- BaSr2P2O8 (space group R-3m), +3% biaxial strain in the (0001) plane: HSE06@PBE theoretical energy gap 6.74 eV
- α-Sn: DFT-PBE (remark: without LO-TO splitting) highest optical phonon frequency at Γ 176 cm^-1 [measured: Sn (alpha (diamond cubic), Fd-3m): highest zone-centre phonon = 196.7 cm⁻¹ (film, 300 K, Raman mapping)]